Simulation summary

crystal; space group; system; lab value; functional; result
RbRuO4; I41/a, #88; -; -; r²SCAN+rVV10; magnetic moment per atom 0.0 μB/atom
ThTaO3(BO3); Cmcm, #63; -; -; HSE06; calculated bandgap energy 5.3 eV
Ti6BiSb; F4132; -; -; PBE; compression modulus 108 GPa
VMn2Co3As3; Pmmn; -; -; r2SCAN; cell volume per atom 14 Å³/atom
cheremnykhite (Pb3Zn3V2TeO14); -; -; band gap = 3.68 eV (trigonal); DD-r²SCANH with spin-orbit coupling; calculated bandgap energy 4.8 eV
Rh2Be; I4/mmm; -; -; r2SCAN; E_form -0.4 eV atom⁻¹
CsCoCrCl6; F-43m, #216; -; -; r2SCAN; "crystallographic density D_x 3.31 g/cm3; energy relative to competing phases 180 meV atom⁻¹; cohesive energy 3.25 eV atom⁻¹"
HBO; R32; -; -; r2SCAN; "crystallographic density D_x 1.11 g/cm3; energy relative to competing phases 104 meV atom⁻¹; cohesive energy 5.12 eV atom⁻¹"
AuP2O6; Pbam, #55; -; -; r2SCAN; magnetic moment per atom 0.0 μB/atom
BaCdGe; P63/mmc; -; volume = 29.99 Å³/atom (diffraction); r2SCAN; cell volume per atom 31 Å³/atom
K3Li9Bi4; Pm-3m; -; -; r²SCAN+rVV10; E_form -0.5 eV atom⁻¹
ScSbTe; P4/nmm, #129; -; -; PBEsol, fully quasi-harmonic; full-QHA α_V/3 at 300 K (PBEsol) 15.4 ppm/K
KZnP; P63/mmc, #194; -; -; PBE; "crystallographic density D_x 3.01 g/cm3; cohesive energy 2.30 eV atom⁻¹"
Ca2Al2(B2O5)(BO3)2; C2/c, #15; -; -; r2SCAN; E_form -3.0 eV atom⁻¹
GdFe4Ga2Al6; Immm, #71; -; -; r2SCAN; "largest site-resolved magnetic moment 7.19 μ_B; magnetic polarization J 0.01 T; magnitude of the spin polarisation of the Fermi-level density of states 36 %; magnetic energy difference ΔE = E_other − E_FM (lowest-energy other order) -25 meV per magnetic atom"
Ba2AuP; P63/mmc, #194; -; -; r2SCAN; E_form -1.0 eV atom⁻¹
Y2CrVO8; F222, #22; -; -; the filling of voids (a learned potential's choice of filling); incorporated Li content x (atoms/f.u.) 1
BaCoS2; Pmmn, #59; -; BaCoS2 (Cmme): volume = 23.37 Å³/atom (diffraction); r2SCAN; cell volume per atom 23 Å³/atom
CuMn(TeO3)2; P21/c, #14; -; -; HSE06; calculated direct gap E_g^dir 1.85 eV
Cs3ScBr6; Fm-3m, #225; -; -; r²SCAN+rVV10; E_form -2.0 eV atom⁻¹
Cs2KP; P63/mmc, #194; start: r²SCAN; -; G0W0@r²SCAN; "smallest direct energy gap from single-shot GW with r²SCAN orbitals and eigenvalues 1.02 eV; offset of the smallest direct gap above the band gap in G0W0 starting from r2SCAN 0.18 eV"
TlMo3Te3; P63/m, #176; -; -; r²SCAN+rVV10; E_form -0.3 eV atom⁻¹
BaPd3Pb2; P6mm, #183; -; -; r2SCAN; energy relative to competing phases 15 meV atom⁻¹
AgAuBr2; C2/m, #12; -; -; r2SCAN; E_form -0.3 eV atom⁻¹
GdRu2Si2; I4/mmm, #139; -; ordered moment = 6.98 μB (tetragonal ThCr2Si2-type, for Gd, 5 K, neutron powder diffraction), saturation moment per atom = 1.4 μB (ThCr2Si2-type tetragonal, forced ferromagnetic, single crystal, 5 K, magnetization); r2SCAN; "largest site-resolved magnetic moment 7.10 μ_B; magnetic polarization J 1.00 T; magnitude of the spin polarisation of the Fermi-level density of states 13 %; magnetic energy difference ΔE = E_other − E_FM (lowest-energy other order) 5 meV per magnetic atom"
V2PoO7; F222, #22; -; -; r2SCAN; E_form -1.9 eV atom⁻¹
Rb2Pb2O5; C2/m, #12; -; -; r²SCAN+rVV10; cell volume per atom 17 Å³/atom
Li2MnVO4; Pc, #7; -; -; r²SCAN+U; "largest site-resolved magnetic moment 4.12 μ_B; magnetic polarization J 0.00 T; magnetic energy difference ΔE = E_other − E_FM (lowest-energy other order) -10 meV per magnetic atom"
GdLuSc2Al4; Pmmm, #47; -; -; r2SCAN; compression modulus 73 GPa
V2Si2O7; C2/m; -; -; PBE; "largest site-resolved magnetic moment 1.58 μ_B; magnetic polarization J 0.39 T; magnitude of the spin polarisation of the Fermi-level density of states 100 %; magnetic energy difference ΔE = E_other − E_FM (lowest-energy other order) 7 meV per magnetic atom"
chalcopyrite ZnGeSb2; -; -; -; r2SCAN; magnetic moment per atom 0.0 μB/atom
Li2Ni3S4; Fmmm, #69; -; -; PBE; cell volume per atom 21 Å³/atom